Calculated properties

Calculations on skutterudite CeRu4Sb12 with PBE yield a ΔHf of -0.3 eV per atom.
With LDA, we obtain for orthorhombic CrK2O4 [Pnma] a ΔHf of -2.3 eV per atom. In experiments on CrK2O4 (Pnma), the formation enthalpy is -1403.7 kJ/mol, or -2.0783 eV/atom (298 K).
With optB86b-vdW, we obtain for hexagonal AlNiY [P-62m] a ΔHf of -0.6 eV per atom.
With r2SCAN+rVV10, we obtain for orthorhombic Cs2Ge3MgSe8 [P2_12_12_1] a ΔHf of -0.8 eV per atom.
Calculations on Ba4Au3Ge20 [Pm-3n] with revTPSS yield a ΔHf of -0.4 eV per atom.
Calculations on Heusler Fe2SnV with BLYP yield a ΔHf of 0.1 eV per atom.
With BEEF-vdW, we obtain for hexagonal InGaO3 [P63/mmc] a ΔHf of -1.7 eV per atom.
Calculations on orthorhombic Cd4I3P2 [Pbca] with HSE06+D3 yield a ΔHf of -0.4 eV per atom.
Calculations on orthorhombic B11Ba4FO20 [Cmc2_1] with vdW-DF3-opt2 yield a ΔHf of -2.9 eV per atom.
Calculations on monoclinic Cl3Ga [C2/m] with r2SCAN+rVV10 yield a ΔHf of -1.4 eV per atom. In the lab, it shows a formation enthalpy of -525 kJ/mol, or -1.36 eV/atom (298 K, thermochemical tables).
With r2SCAN, we obtain for CoSn-type PbRh a ΔHf of -0.1 eV per atom. When PbRh (P6/mmm) is measured, the formation enthalpy is -33 kJ/mol (high-temperature direct synthesis calorimetry).
With revPBE, we obtain for tetragonal Au2Er [I4/mmm] a ΔHf of -0.9 eV per atom.
Calculations on tetragonal As2CuO4 [P4_2/mbc] with r2SCANh yield a ΔHf of -1.2 eV per atom.
With PET-MAD (a learned potential that was trained on r2SCAN), at its own relaxed structure and not DFT's, we obtain for orthorhombic O3SeZn [Pbca] a ΔHf of -1.2 eV per atom. Experimentally, O3SeZn (α) has a formation enthalpy of -636.8 kJ/mol, or -1.32 eV/atom (single crystal, 298.15 K, solution calorimetry).
Calculations on cubic Pd2SnZr [Fm-3m] with vdW-DF3-opt2 yield a ΔHf of -0.8 eV per atom.
With revPBE+D3, we obtain for tetragonal Ge2MnNa2Se6 [I4/mcm] (remark: D3 may have made this false) a ΔHf of -0.6 eV per atom.